Ag2SeO3 (space group P21/c)
functional: r2SCAN
V/N: 14.5 Å^3/atom
expt.: volume 14.53 Å³/atom (diffraction)

NbScZn$_{17}$ (space group R3m)
functional: r2SCAN
V/N: 14.6 Å^3/atom

C$_{11}$H$_9$Cl$_2$NO$_5$ (space group P-1)
functional: r2SCAN+rVV10
V/N: 10.1 Å^3/atom

AgFe$_4$La$_3$O$_{12}$ (space group Pm)
functional: r2SCAN+U
V/N: 11.7 Å^3/atom